DFT results

| Compound | Space group | Case | experimental value | Method | Remark | Result |
|---|---|---|---|---|---|---|
| hexagonal diamond Sn | No. 194 | (0001) face, film thickness: 7.6 Å, termination: H | - | PBE | - | ionization potential 4.6 eV |
| tetragonal Hf2GeSiO8 | No. 119 | neutral missing O atom (next to 1 Ge), 36 atoms per supercell, pure elements as reference | - | PBEsol | - | formation energy 3.8 eV |
| Si3C | Imm2 | - | - | rev-vdW-DF2 | - | density of states within about 0.4 eV of the Fermi level 0.120 states/eV per atom |
| NbCrN | P4/nmm | Cu substituting for Cr, under -1.2% of biaxial strain in the (001) plane, 12.5% Cu | - | PBE | - | density of states within about 0.4 eV of the Fermi level 0.446 states/eV per atom |
| cubic Ga3YN4 | No. 215 | Co-on-Y substitution, 1-in-4 replacement | - | PET-OMat-S (machine-learned potential) | - | substitution energy 3.7 eV |
| thortveitite (Sc2Si2O7) | No. 12 | (110) face, film 10.3 angstroms in thickness | - | PBE | - | electron affinity 3.1 eV |
| monoclinic CoNiAl2 | No. 10 | Cu-on-Ni substitution, doped with 25% copper | - | LDA | - | density of states within about 0.4 eV of the Fermi level 0.769 states/eV per atom; spin polarisation near the Fermi level -13.69 %; net spin moment of the cell 1.119 μB; largest spin moment on one atom 0.260 μB |
| KMo2AgC2 | P-6m2 | - | - | LDA | - | density of states within about 0.4 eV of the Fermi level 0.697 states/eV per atom |
| trigonal ScGaN2 | No. 156 | (11-20) face, film 6.7 angstroms in thickness | - | LAK | - | electron affinity 2.4 eV |
| orthorhombic MoReS4 | No. 51 | atomically thin sheet, 1L | - | rev-vdW-DF2 | - | cleavage energy 0.5 J/m2 |
| Ta2C | - | (10-10) film, about 8 Å thick, with V for the outermost Ta | - | PBEsol | - | density of states within about 0.2 eV of the Fermi level 0.724 states/eV per atom; spin polarisation near the Fermi level 19.64 %; largest spin moment on one atom 1.266 μB |
| MnCoNi2 | Pmmm | - | - | PBE | - | lattice constant a 2.556 Å; lattice constant b 3.549 Å; lattice constant c 5.053 Å; density 8.378 g/cm³; mean distance to the nearest neighbour 2.481 Å; shortest distance between two atoms 2.447 Å |
| rhombohedral Ba2N | No. 166 | (10-11) face, film 13.4 angstroms in thickness | bulk Ba2N (R-3m): band gap 0 eV (metallic, no gap) | AM05 | - | theoretical band gap 0.0 eV |
| zinc-blende ZnS | No. 216 | Cu-on-Zn substitution, doped with 25% copper | - | r2SCAN+rVV10 | doubtful | net spin moment of the cell 0.312 μB; largest spin moment on one atom 0.133 μB |
| orthorhombic GaAlN2 | No. 31 | (100) face, film 6.3 angstroms in thickness | - | PBE+D3(BJ) | doubtful: it includes the strain energy of another functional's geometry | surface energy 2.4 J/m2 |
| rhombohedral ZnSiP2 | No. 160 | (11-20) face, film 3.8 angstroms in thickness | - | PBE | - | electron affinity 4.3 eV |
| PdCuSn2 | Pnnm | - | - | PBEsol | - | density of states within about 0.2 eV of the Fermi level 0.345 states/eV per atom |
| Sn3Ge3C2 | R3m | - | - | r²SCAN | doubtful: it includes the strain energy of another functional's geometry | energy of mixing from Sn3C5 and Sn3Ge5 in the P-43m structure 206.3 meV/atom |
| rhombohedral Cu2InAlO4 | No. 166 | Hg-on-In substitution, 1-in-4 replacement | - | PBEsol | - | theoretical widest gap near the Fermi level 0.446 eV; theoretical gap between filled and empty levels 0.000 eV |
| HfO2 | Pbca | P substituting for O (4-fold site), 1 in 32 | - | r²SCAN | - | net spin moment of the cell 1 μB; largest spin moment on one atom 0.339 μB |
| orthorhombic Ge2NBr | No. 31 | atomically thin sheet, 1L | - | rVV10 | - | mean distance to the nearest neighbour 2.200 Å; height between the outermost atoms 8.120 Å; lattice constant a 3.508 Å; lattice constant b 4.294 Å |
| HfZr2CN2 | P3m1 | neutral Zr vacancy (next to 3 C and 3 N), 24-atom cell, from the pure elements | - | r²SCAN | - | formation energy 4.7 eV |
| rhombohedral TaVMo2O11 | No. 160 | - | - | LDA | - | volume 14 Å³/atom |
| B2 CoAl | No. 221 | - | a = 2.86 Å, density 6.14 g/cm³ (B2, from lattice parameters) | PBEsol | - | lattice constant a 2.823 Å; density 6.345 g/cm³; mean distance to the nearest neighbour 2.444 Å; shortest distance between two atoms 2.444 Å |